Calculated properties

Formula & Symmetry & Theory & Formation energy [eV per atom] & measured \\
\hline
chalcostibite copper antimony disulphide & Pnma, orthorhombic & BEEF-vdW & -0.26 & formation enthalpy = -126.9 kJ/mol (powder, 298 K, EMF with a Cu+ solid electrolyte) \\